With rVV10, we obtain for S3Sn2Zn in No. 139 an atomic volume of 23.8 Å^3/atom.
With r²SCAN+D3(BJ), we obtain for C6H6N2O4S in Cc (at 3 GPa) an atomic volume of 8.8 Å^3/atom. Experimentally, C6H6N2O4S (Cc) at ambient pressure has a volume of 10.65 Å³/atom (291 K, diffraction).
With MACE-MPA-0 (machine-learned potential), we obtain for ordered Sn0.5Si0.125Ge0.375 in No. 160 (-0.75% strain applied along the [0001] axis) an atomic volume of 28.5 Å^3/atom.
With PET-OMAD-S (machine-learned potential), we obtain for Al2Ga3N6Y in No. 21 an atomic volume of 12.0 Å^3/atom.